Calculated properties

DFT (PBE) run on Al1 B1 N2 in P-4m2 (remark: doubtful: it includes the strain energy of another functional's geometry) finished: mixing energy relative to BN and AlN in the F-43m structure = 336.2 meV/atom
DFT (PBE) run on Al2 As2 Ga3 P3 in Cm, sulfur substitutional on arsenic (next to 3 Al and 1 Ga), 1 in 6 finished: calculated largest eigenvalue gap in the neighborhood of the Fermi level = 1.458 eV, calculated ε(lowest unoccupied) − ε(highest occupied) = 0.000 eV
MACE-MPA-0 (machine-learned potential) run on (001)-oriented Ag1 Ti2 surface in I4/mmm, 12.1 Å film finished: specific surface energy = 2.51 J/m2
DFT (PBE) run on thortveitite-type magnesium pyroarsenate in C2/m, silicon substitutional on arsenic, 1 in 6 finished: substitutional energy = -2.71 eV
HSEsol run on (11-20)-oriented S1 Se1 Sn2 surface in R-3m, 8.4 Å film finished: ionization energy = 5.06 eV
DFT (PBEsol) run on fluorite-type cobalt disilicide, neutral antisite cobalt on the silicon sublattice, 24-atom cell finished: electronic DOS in a window of about ±0.4 eV centered on the Fermi energy = 0.412 states/eV per atom, degree of spin polarisation around E_F = -0.54 %, total spin magnetic moment of the cell = 0.627 μB, largest local magnetic moment (spin contribution) = 0.516 μB
DFT (LDA) run on Ag2 Sc1, (001) film, about 14 Å thick, with Zn for the outermost Ag finished: electronic DOS in a window of about ±0.2 eV centered on the Fermi energy = 0.763 states/eV per atom
DFT (LDA) run on Pt2GeSi in Pmn21, (100) surface, 5.4 Å film finished: average nearest-neighbor distance = 2.392 Å, film thickness (nucleus to nucleus) = 3.745 Å, minimum atomic pair distance r_min = 2.352 Å
DFT (r2SCAN) run on TaC, (110) film, about 9 Å thick, with Nb for the outermost Ta finished: calculated band gap = 0.00 eV
DFT (r2SCAN) run on Sn2CGe in P3m1, Sb substituting for Ge, 1 in 9 (remark: doubtful: it includes the strain energy of another functional's geometry) finished: substitutional energy = 0.72 eV
DFT (PBEsol) run on galena (PbS) in Fm-3m, (001) surface, 5.9 Å film finished: specific surface energy = 0.17 J/m2
DFT (PBEsol) run on As1 Ga1 Ni1 Pd1 in Pmn21 finished: volume per atom = 14.6 Å³/atom
MACE-MPA-0 (machine-learned potential) run on Hf1 O6 Sr2 Ti1 in I4/m, neutral strontium vacancy, 40-atom cell, from the pure elements finished: ΔE_f = 7.41 eV
GLLB-SC run on alpha-germanium monosulfide, sheet, 4 layers finished: calculated minimum vertical band gap = 2.304 eV; vs observed: bulk GeS (Pnma): smallest direct gap = 1.6 eV (single crystal, room-temperature absorption)
HSE06@PBE run on 1T-SnSSe, sheet, 2 layers (remark: doubtful) finished: electron affinity = 4.87 eV
DFT (PBE) run on Sc5InN6 in P2/m finished: unit-cell parameter a = 5.576 Å, b-axis length = 3.223 Å, length of lattice vector c = 7.873 Å, crystal density = 4.973 g cm⁻³, average nearest-neighbor distance = 2.250 Å, average nearest-neighbor distance around In (CN = 6) = 2.330 Å
DFT (LDA) run on (11-20)-oriented As3 Ga5 P2 surface in R3m, 8.0 Å film (remark: doubtful: it includes the strain energy of another functional's geometry) finished: specific surface energy = 0.83 J/m2
DFT (PBE) run on (001)-oriented α-manganese sulfide surface in Fm-3m, 5.1 Å film (remark: not the ground state) finished: average nearest-neighbor distance = 2.525 Å, film thickness (nucleus to nucleus) = 2.815 Å, minimum atomic pair distance r_min = 2.525 Å
GFN1-xTB (tight binding) run on Ge2 Si1 Sn1 in Cm finished: volume per atom = 26.6 Å³/atom
BLYP run on Mo1 Ta1 W6 in R-3m, neutral molybdenum vacancy, 32-atom cell finished: electronic DOS in a window of about ±0.4 eV centered on the Fermi energy = 0.539 states/eV per atom
DFT (r2SCAN) run on AuCu3-type LuPd3, neutral lutetium vacancy, 32-atom cell, Pd-rich finished: ΔE_f = 1.91 eV
DFT (LDA) run on (110)-oriented niobium phosphide surface in I41md, 8.2 Å film finished: specific surface energy = 2.64 J/m2
DFT (PBE) run on (10-10)-oriented In1 N3 Sc2 surface in P-3m1, 11.2 Å film finished: ionization energy = 3.42 eV
r2SCAN+rVV10 run on α-cesium chloride, neutral interstitial fluorine atom, 32-atom cell finished: calculated largest eigenvalue gap in the neighborhood of the Fermi level = 4.415 eV, calculated ε(lowest unoccupied) − ε(highest occupied) = 1.176 eV; vs observed: undoped CsCl (Pm-3m): band gap = 8.1 eV
PW91 run on InGaPAs in R3m, (11-20) surface, 4.1 Å film finished: specific surface energy = 0.41 J/m2
DFT (PBEsol) run on (010)-oriented Al1 B2 Ga1 N4 surface in Cm, 4.2 Å film finished: ionization energy = 5.47 eV
B3LYP run on Al1 As1 Bi1 In1 in P3m1, gallium substitutional on aluminum, 1 in 9 finished: calculated largest eigenvalue gap in the neighborhood of the Fermi level = 0.734 eV, calculated ε(lowest unoccupied) − ε(highest occupied) = 0.734 eV
optB86b-vdW run on (11-20)-oriented Al1 Ga1 N1 P1 surface in P3m1, 5.2 Å film finished: ionization energy = 5.50 eV
SevenNet-0 (machine-learned potential) run on As1 Lu1 S4 in I41/amd finished: bulk modulus B_0 = 41 GPa
DFT (LDA) run on TaSe2 in P63/mmc, sheet, 5 layers finished: electronic DOS in a window of about ±0.2 eV centered on the Fermi energy = 0.806 states/eV per atom
DFT (PBE) run on Co3 Pt1 Si4 in R3 finished: electronic DOS in a window of about ±0.4 eV centered on the Fermi energy = 0.364 states/eV per atom
DFT (PBE) run on Al2 Rh1 Ru1 in P4/mmm finished: formation energy per atom = -0.88 eV/atom